Simulation summary

## Heusler MnRu2Ge
r2SCANh results
atomic volume: 13 Å3/atom

## CuLa3GeSe7 (P6_3, no. 173)
r2SCAN results
atomic volume: 26 Å3/atom
lab value: volume 25.46 Å³/atom (diffraction)

## ferroelectric NaNO2
HSE06+D3 results
atomic volume: 13 Å3/atom
lab value: volume 13.83 Å³/atom (diffraction)

## YbVO4 (I41/amd)
B3LYP results
atomic volume: 13 Å3/atom
lab value: volume 12.87 Å³/atom (diffraction)

## Cu3KS2 (C2/m, no. 12)
PBE results
atomic volume: 18 Å3/atom
lab value: volume 18.23 Å³/atom (diffraction)

## V4KO10 (Cmcm, no. 63)
HSEsol results
atomic volume: 13 Å3/atom
lab value: volume 13.26 Å³/atom (diffraction)

## GaZrPd2 (Fm-3m, no. 225)
B3LYP results
atomic volume: 17 Å3/atom

## ZnB12O14(OH)10 (P21/c)
vdW-DF2 results
atomic volume: 9 Å3/atom
lab value: volume 8.94 Å³/atom (296 K, diffraction)